Formula, Space group, System, Method, Remark, Result, experiment
MnTe2Ti, "P21/c, monoclinic", -, r2SCAN+rVV10, -, magnetic moment 0.0 Bohr magnetons per atom, -
Au3Bi2Cs3, "R-3m, rhombohedral", -, hybrid DFT (HSE06), -, calculated bandgap 1.6 eV, -
Al2As2GaLiSe2, "P-4m2, tetragonal", carriers: holes, "a model fitted to full electron-phonon transport (PBEsol, on bands fitted to HSE06's, with spin-orbit coupling)", -, "peak directionally averaged thermoelectric power factor for holes, predicted by a model fit to full matrix elements 5.5 μW/(cm K²)", -
Cl8HfMo, "P2, monoclinic", -, r2SCAN+U+rVV10, -, atomic volume 26 Å³ per atom, -
HfO4Zn2, "Pc, monoclinic", -, DFT (r2SCAN), -, density ρ 7.69 g/cm3; energy relative to competing phases 41 meV atom⁻¹; cohesive energy Ec 5.48 eV atom⁻¹, -
Ag3GaSe4Sr, "I222, orthorhombic", -, "PET-MAD, harmonic, on a structure that the potential relaxed and DFT didn't", -, "lowest zone-center optical phonon frequency (MLIP, imaginary shown as negative) 41 cm^-1; maximum phonon frequency at Γ from a machine-learned interatomic potential (no NAC) 243 cm^-1; MLIP-predicted frequency of the softest cell-doubling mode (negative for an unstable mode) -9 cm^-1; imaginary soft-mode frequency from an ML potential (most negative value, 0 if none) -9 cm^-1; highest phonon frequency from a machine-learned interatomic potential 248 cm^-1", -
LaAgMgSe3, Amm2, -, r2SCAN+rVV10, -, magnetic moment 0.0 Bohr magnetons per atom, -
CuMgMo2N2, "P63/mmc, hexagonal", -, DFT (r2SCAN), the magnetic order is undecided, highest magnetic moment on any atom 0.15 Bohr magnetons; saturation magnetisation μ_0M_s 0.00 T; spin polarization ratio at the Fermi energy (absolute value) 0.00 %; energy advantage of parallel spin alignment over the best alternative arrangement -0.5 meV per magnetic atom, -
MoAgSbS, R3m, -, r2SCAN+rVV10, -, magnetic moment 0.0 Bohr magnetons per atom, -
CoIr2Te4, "Fd-3m, cubic", -, DFT (r2SCAN), the magnetic order is undecided, magnetic moment 0.0 Bohr magnetons per atom, -
AgBr4Fe, "P-42c, tetragonal", -, r2SCAN+U+rVV10, -, maximal altermagnetic spin-splitting energy 0.38 eV; mean altermagnetic band splitting 0.052 eV; energy of the lowest non-altermagnetic order relative to the lowest altermagnetic order 0.4 meV per magnetic atom, -
C2Sr, "C2/c, monoclinic", -, DFT (r2SCAN), -, density ρ 3.46 g/cm3; energy relative to competing phases 104 meV atom⁻¹; cohesive energy Ec 5.72 eV atom⁻¹, "C2Sr (tetragonal, I4/mmm): density = 3.2 g/cm³"
LiNi4O8, "F-43m, cubic", -, DFT (r2SCAN), -, atomic volume 10 Å³ per atom, -
(110) Cs2F5La surface, "Pnma, orthorhombic", -, DFT (r2SCAN), -, specific surface energy 0.3 J/m², -
AgAsBa, "P63/mmc, hexagonal", -, "r2SCAN, from the elastic constants", -, compressional wave speed in the polycrystal 3.84 km s⁻¹; polycrystalline shear wave velocity vs 2.26 km s⁻¹; θD from the elastic constants Cij 245 K, -
BaCaSi, "Pnma, orthorhombic", -, LAK, -, magnetic moment 0.0 Bohr magnetons per atom, -
CoNi2, "Pnma, orthorhombic", "double counting: fixed, kelvin: 600", "PBEsol+DMFT at 600 K with a fixed double counting, paramagnetic", -, DMFT spectral gap in the paramagnetic state 0.0 eV; m*/m_DFT from DMFT 2.40; γ per formula unit (DMFT) 67.3 mJ/(mol K²); largest PM-state long-lived site magnetic moment along one axis calculated with DMFT 1.10 Bohr magnetons; largest instantaneous local magnetic moment along one axis from DMFT 1.71 Bohr magnetons, -
CoSi2Tc, "Ibam, orthorhombic", spin polarization neglected, DFT (r2SCAN), -, calculated bandgap 0.0 eV, -
Cu4O4STe, "P1, triclinic", -, r2SCAN+rVV10, -, atomic volume 13 Å³ per atom, -
TaFeCoAl, F-43m, "double counting: fixed, bands: r2scan, kelvin: 600", "r2SCAN+DMFT at 600 K with a fixed double counting, paramagnetic", -, DMFT spectral gap in the paramagnetic state 0.0 eV; largest PM-state long-lived site magnetic moment along one axis calculated with DMFT 0.43 Bohr magnetons; largest instantaneous local magnetic moment along one axis from DMFT 1.65 Bohr magnetons, -
orthoferrite YbFeO3, Pnma, -, DFT (r2SCAN), -, atomic volume 11 Å³ per atom, volume = 11.01 Å³/atom (diffraction)
AgFNNaO3, "P212121, orthorhombic", -, DFT (r2SCAN), -, calculated bandgap 2.7 eV, -
Be5O24Si6Zn7, "P1, triclinic", -, hybrid DFT (HSE06), -, calculated bandgap 5.7 eV, -
MnGaSi, Pnma, -, hybrid DFT (HSE06), -, calculated minimum direct band gap 1.96 eV; calculated Eg^SOC 1.77 eV, -